RuFeSrBaO$_6$ (space group R-3m, rhombohedral), 2/2 superlattice by PBEsol+U -> total magnetic moment per atom 0.71 Bohr magnetons per atom
Cu$_6$PtNiIr$_2$ (space group Pm, monoclinic) by PBEsol -> mass per unit volume 13.68 g/cm^3, average nearest-neighbour interatomic distance 2.541 Å, lattice parameter a 4.507 Å, b lattice parameter 2.631 Å, c 10.53 Å, β (conventional cell) 97.81 deg
YLu (space group P-6m2), 1 + 1 superlattice by r²SCAN+SOC -> electronic DOS in a window of about ±0.4 eV centered on the Fermi energy 1.551 states/eV per atom
Pt$_4$W (space group I4/m, tetragonal) by r2SCAN -> electronic DOS in a window of about ±0.4 eV centered on the Fermi energy 0.784 states/eV per atom
hcp yttrium (space group P6$_3$/mmc, hexagonal) by PBEsol -> V/N 31.3 Å³ per atom; vs lab value: volume 33.18 Å³/atom (diffraction)
Ti3Ag3Pt2 (space group R-3m), 1 + 1 superlattice by HSE06 -> electronic DOS in a window of about ±0.4 eV centered on the Fermi energy 0.678 states/eV per atom
AgIn3SbAsSe2 (space group Pm), 2 + 2 superlattice by PET-OMAD-S (machine-learned potential) -> formation enthalpy -0.23 eV/atom
Ni$_2$BC (space group C2/m, monoclinic), 2/2 superlattice by r2SCAN -> formation enthalpy 0.16 eV/atom
Rh$_3$RuHf$_4$ (space group Amm2, orthorhombic) by r²SCAN+D3(BJ) -> V/N 17.2 Å³ per atom
VTaTiZrN$_2$ (space group Pmm2, orthorhombic), 1/1 superlattice by HLE17 -> electronic DOS in a window of about ±0.4 eV centered on the Fermi energy 0.582 states/eV per atom
3R-molybdenum(IV) selenide (space group R3m, rhombohedral) by RPA@r²SCAN -> formation enthalpy -0.74 eV/atom; vs lab value: MoSe2 (P63/mmc): formation enthalpy -234.2 kJ/mol (powder, 298.15 K, fluorine-combustion calorimetry)
TiZrGe$_4$ (space group F222, orthorhombic), 1/1 superlattice by PBEsol+DMFT -> computed band gap 0.00 eV